{"formula": "PbScO3", "sg": "Pm-3m", "xc": "MACE-MPA-0 (machine-learned potential)", "Debye temperature Θ_D from the average sound velocity [K]": 345.2}
{"formula": "TaMoGe2Si2", "sg": "Cm", "xc": "PET-OMAD-S (machine-learned potential)", "bulk modulus B [GPa]": 172}
{"formula": "CrNiSe₂", "sg": "P3̄m1", "case": "2.5 GPa", "xc": "PBEsol", "volume per atom [Å³/atom]": 15.2}
{"formula": "LaRbS₂", "sg": "R3̄m", "case": "+1.2% equibiaxial strain in (101̄0)", "xc": "PBEsol", "volume per atom [Å³/atom]": 30.2, "experiment": "unstrained LaRbS2 (R-3m): volume 30.54 Å³/atom (293 K, diffraction)"}
{"formula": "CdMnSe2", "sg": "Cm", "case": "+0.75% uniaxial strain along [001]", "xc": "PBEsol", "remark": "doubtful", "direction-averaged hole mass m_h (harmonic mean) [m0]": 0.657}
{"formula": "SSe₄Sn₃Te", "sg": "Cm", "xc": "HSE06", "calculated E_g^dir [eV]": 1.289}
{"formula": "HfO₈Ti₃", "sg": "Immm", "xc": "PBE", "E_f [eV/atom]": -3.15}
{"formula": "B₂NP", "sg": "Cmm2", "xc": "GW (G0W0 from PBE)", "calculated energy band gap [eV]": 1.53}
{"formula": "AlGaN₂", "sg": "P3m1", "case": "-3% biaxial strain parallel to (112̄0), zero out-of-plane strain", "xc": "r2SCAN", "mean nearest-neighbor separation [Å]": 1.865, "shortest Ga nearest-neighbour distance [Å]": 1.893, "longest Ga bond length in the first coordination shell [Å]": 1.918}
{"formula": "SeTeW", "case": "two-dimensional (2D) nanosheet, uniaxial strain of +1% parallel to the shortest primitive vector, no Poisson relaxation", "xc": "PBEsol", "mean nearest-neighbor separation [Å]": 2.583, "thickness t measured between outermost atomic centres [Å]": 3.756, "shortest W nearest-neighbour distance [Å]": 2.520, "longest W bond length in the first coordination shell [Å]": 2.716}
{"formula": "MoSeTe", "sg": "P6̄m2", "case": "+2.25% equibiaxial strain in (0001)", "xc": "HSE06", "calculated energy band gap [eV]": 0.65}
{"formula": "BeLa", "sg": "Pm3̄m", "xc": "LDA", "electronic DOS in a window of about ±0.2 eV centered on the Fermi energy [states/eV per atom]": 0.822, "Fermi-surface average of v_F [10⁵ m/s]": 5.011}
{"formula": "AuMnSi", "sg": "F4̄3m", "xc": "r2SCAN", "remark": "without LO-TO splitting", "highest-frequency Γ mode without LO–TO splitting [cm⁻¹]": 225}
{"formula": "As₃Ga₄P", "sg": "Pmm2", "xc": "MACE-MPA-0 (machine-learned potential)", "E_f [eV/atom]": -0.37}
{"formula": "C₂SiSn", "sg": "P3m1", "case": "-2% axial strain in the [0001] direction", "xc": "HSE06@PBE", "calculated energy band gap [eV]": 1.60}
{"formula": "tetragonal zirconium trialuminide", "case": "+1.5% equibiaxial strain in (001)", "xc": "PET-MAD-S 1.6 (machine-learned potential)", "volume per atom [Å³/atom]": 17.7, "experiment": "unstrained ZrAl3 (I4/mmm): volume 17.28 Å³/atom (diffraction)"}
{"formula": "BrLiNiO₆", "sg": "P312", "xc": "SevenNet-l3i5 (machine-learned potential)", "elastic stiffness c44 [GPa]": 7.07}
{"formula": "HfSi₄Ti₂Zr", "sg": "Pmmm", "case": "10 GPa", "xc": "vdW-DF", "electronic DOS in a window of about ±0.2 eV centered on the Fermi energy [states/eV per atom]": 0.513}
{"formula": "CdMgO₃Zn", "sg": "P3m1", "case": "+2% equibiaxial strain in (112̄0)", "xc": "PBE", "direction-averaged hole mass m_h (harmonic mean) [m0]": 1.089}
{"formula": "AuGe₂Pd", "sg": "Pmn2₁", "xc": "PET-OMat-S (machine-learned potential)", "E_f [eV/atom]": -0.19}
{"formula": "Ba₂O₆TeZn", "sg": "Fm3̄m", "case": "-2% equibiaxial strain in (001)", "xc": "PET-OMAD-S (machine-learned potential)", "frequency of the lowest Γ-point optical mode (negative values denote imaginary frequencies) [cm⁻¹]": -32.10}
{"formula": "rhombohedral KNbO3", "sg": "R3m", "case": "+0.8% biaxial strain in the (0001) plane", "xc": "LDA", "volume per atom [Å³/atom]": 12.6, "experiment": "unstrained KNbO3 (P4mm): volume 12.98 Å³/atom (diffraction)"}
{"formula": "HfTi3Si8", "sg": "C222", "case": "+1% biaxial strain in the (001) plane", "xc": "LDA", "electronic DOS in a window of about ±0.4 eV centered on the Fermi energy [states/eV per atom]": 0.349, "total energy per atom referenced to zero strain [meV/atom]": 3.017, "⟨σ_∥⟩ (tension positive) [GPa]": 3.685}
{"formula": "AsGa₂InP₂", "sg": "P3m1", "xc": "PBE", "direction-averaged hole mass m_h (harmonic mean) [m0]": 0.138}
{"formula": "WMoSe4", "sg": "P-6m2", "case": "+2% biaxial strain in the (0001) plane, other dimensions held", "xc": "GFN1-xTB (tight binding)", "remark": "doubtful: it relaxed to a cell whose proportions differ from the given one's by over 8%", "conduction-band effective mass [m0]": 0.94}
{"formula": "GeP₄Sn₂", "sg": "P2₁/m", "xc": "PET-OMAD-S (machine-learned potential)", "E_f [eV/atom]": 0.25}
{"formula": "Sr2Bi2O4BrCl", "sg": "Amm2", "xc": "PBEsol", "direction-averaged hole mass m_h (harmonic mean) [m0]": 2.829}
{"formula": "Al₂Mg", "sg": "P3̄m1", "xc": "LDA", "volume per atom [Å³/atom]": 17.7}
{"formula": "rhombohedral BaTiO3", "sg": "R3m", "xc": "PBE", "bulk modulus B [GPa]": 95, "experiment": "bulk modulus 124 GPa (rhombohedral perovskite, 175 K, high-pressure neutron powder diffraction)"}
{"formula": "Ge₄SSe₇", "sg": "Pm", "xc": "PBEsol+D3(BJ)", "electronic DOS in a window of about ±0.4 eV centered on the Fermi energy [states/eV per atom]": 0.265}
{"formula": "GaAlTe3", "sg": "C2/m", "xc": "PBEsol", "remark": "doubtful", "electronic DOS in a window of about ±0.2 eV centered on the Fermi energy [states/eV per atom]": 0.116}
{"formula": "yellow-phase cesium lead iodide", "xc": "PBE", "remark": "doubtful: it includes the strain energy of another functional's geometry", "E_f [eV/atom]": -1.16, "experiment": "formation enthalpy -538.9 kJ/mol (solution calorimetry in DMSO)"}